Computed values

formula	space group	case	method	remark	result	measured
Nb2Mo5	I4/mmm	-	PBEsol	-	lowest zone-center optical phonon frequency (negative if imaginary) 84.34 cm^-1	-
NaClF	I4/mmm	+1.6% biaxial strain in the (110) plane, other dimensions held	mBEEF	-	computed band gap 2.69 eV	-
InTi4NiSe8	F-43m	-	vdW-DF2	-	density of states N(E) averaged over approximately E_F ± 0.4 eV 0.727 states/eV per atom; spin polarization around the Fermi energy 59.99 %; largest local spin magnetic moment μ_spin 0.672 Bohr magnetons	-
MnFe2PtCo2	Cmmm	-	PBEsol+DMFT	doubtful: the cells may differ in a second way, such as a distortion that only some of them made, so their differences needn't come from the stated change	largest long-lived d-shell local moment in the paramagnetic state 3.536 Bohr magnetons; largest instantaneous d-shell moment m_inst 3.698 Bohr magnetons	-
TlCrO2Cl2	Pmm2	spins alternating (010) planes	rVV10	-	largest local spin magnetic moment μ_spin 2.456 Bohr magnetons; ΔE vs. ferromagnetic start 14.22 meV per Cr atom	-
C13H10N4Te5	C2	ε_biax = +1.5% in the (010) plane	rVV10	doubtful	electron effective mass 3.73 m_0	-
AuIn	Pnma	+2.4% uniaxial strain along [100]	r2SCAN	-	lattice parameter along the a axis 7.021 angstrom; lattice constant b 3.862 angstrom; c 6.294 angstrom; ρ_calc 12.13 g/cm3; avg. NN distance r_NN 2.814 angstrom; d_min(Au–first shell) 2.814 angstrom	-
MnNi6In	P4/mmm	-	SevenNet-l3i5 (machine-learned potential)	-	lowest zone-center optical phonon frequency (negative if imaginary) 106.4 cm^-1	-
NaCdI3	R-3	ε_biax = +1% in the (0001) plane	vdW-DF2	-	hole effective mass m_h* harmonically averaged over directions 1.546 m_0; strain energy 0.517 meV atom⁻¹; average in-plane stress (tensile positive) 0.270 GPa	-
Ta2CrFe	P4/mmm	-	v2-sregTM	-	net magnetization 0.05 μB per atom	-
Au5In2Sn2	P-3m1	2 GPa	HSE06	doubtful	density of states N(E) averaged over approximately E_F ± 0.2 eV 0.294 states/eV per atom	-
W5Ni	Cmmm	-	EAM (force field)	-	G_VRH 129.9 GPa; Young's modulus (Voigt–Reuss–Hill average) 333.4 GPa; polycrystalline Poisson's ratio ν (Hill average) 0.284; polycrystalline longitudinal elastic wave velocity v_l 4.941 km s⁻¹; transverse acoustic velocity v_T in polycrystalline form 2.715 km s⁻¹; elastic Debye temperature θ_D 362.5 K	-
W6InSn	Pm-3	-	PBEsol	-	density of states N(E) averaged over approximately E_F ± 0.2 eV 0.531 states/eV per atom	-
Mg3Zn4Te7	Cm	-	r2SCAN	-	bulk elastic modulus 44 GPa	-
LiVPtZn	F-43m	-	HSE06	doubtful: a missing or small moment may come from starting with too little spin, or none	computed band gap 0.82 eV	-
In5AlGa2PAs7	Pm	ε_biax = -4.5% in the (100) plane	HSE06	-	computed lowest direct band-gap energy E_dir 0.835 eV; strain energy 44.70 meV atom⁻¹; average in-plane stress (tensile positive) -6.335 GPa	-
Mo3VSe4Te4	Pm	[010] axis strained by -4.5%, remaining dimensions unchanged	OFR2	-	computed band gap 0.00 eV	-
TiSnTaS6	R3	+1.6% equibiaxial strain in (0001), other strain components zero	rVV10	-	density of states N(E) averaged over approximately E_F ± 0.2 eV 0.229 states/eV per atom; strain energy 5.099 meV atom⁻¹; average in-plane stress (tensile positive) 2.265 GPa	-
H4FeO2Cl2	C2/m	+3% uniaxial strain along [001], other dimensions held	r2SCAN	-	net magnetization 0.44 μB per atom	unstrained H4FeO2Cl2 (C2/m): saturation moment per atom = 0.4722 μB (in a saturating field, 4 K, static-field magnetization)
Pd4AuCuSn4	Pm	uniaxial strain ε = +1.2% along [010]	HSE06	-	mean atomic volume 19.0 Å³ per atom	-
TaRhCu4	F-43m	-	PBEsol	-	ΔH_f -0.14 eV atom⁻¹	-
MoW2S4Se2	P-3m1	-	rev-vdW-DF2	-	density of states N(E) averaged over approximately E_F ± 0.2 eV 0.392 states/eV per atom	-
chalcopyrite CuGaSe2	-	ε_biax = -0.8% in the (110) plane	WC	doubtful: the gap is so narrow that the bands may be crossed or inverted	computed band gap 0.09 eV	unstrained CuGaSe2 (I-42d): band gap = 1.7 eV (experimental value quoted from Samanta)
TlInCl6	C2	ε_biax = -3.6% in the (001) plane	HSE06+D3	-	lattice parameter along the a axis 6.318 angstrom; lattice constant b 10.94 angstrom; c 6.606 angstrom; ρ_calc 4.075 g/cm3; avg. NN distance r_NN 2.524 angstrom; d_min(Cl–first shell) 2.515 angstrom	-
NiFe2TiO6	R3	-	PBEsol	-	density of states N(E) averaged over approximately E_F ± 0.2 eV 0.514 states/eV per atom; spin polarization around the Fermi energy -94.55 %; G_VRH 76.32 GPa; Young's modulus (Voigt–Reuss–Hill average) 205.0 GPa; elastic constant C11 325.1 GPa; elastic constant C12 157.4 GPa	-
Ti2BiAs	R-3m	-	PBEsol	without LO-TO splitting	top zone-centre optical mode 303 cm^-1	-
C5H12O4	I-4	-	DD-RSH-CAM	-	computed band gap 9.74 eV	-
KAlSe2	I4/mcm	ε_biax = +2.4% in the (001) plane	HLE17	-	hole effective mass m_h* harmonically averaged over directions 1.722 m_0; median optical transition energy 6.979 eV	-
Ti10Zn8InGa	I4/mmm	-	HSE06	-	ΔH_f -0.18 eV atom⁻¹	-
Ba3Nb2SnO9	P-3m1	-	PBEsol	-	density of states N(E) averaged over approximately E_F ± 0.4 eV 0.282 states/eV per atom	-
Ag3Mn3VS8	R-3m	ε_biax = +0.75% in the (0001) plane	PBEsol+DMFT	-	largest long-lived d-shell local moment in the paramagnetic state 3.562 Bohr magnetons; largest instantaneous d-shell moment m_inst 3.746 Bohr magnetons	-
Lu2O3	Cmcm	ε_biax = -3% in the (010) plane	HSE06	-	computed lowest direct band-gap energy E_dir 4.106 eV; median optical transition energy 11.15 eV	unstrained Lu2O3 (cubic, Ia-3): band gap = 5.8 eV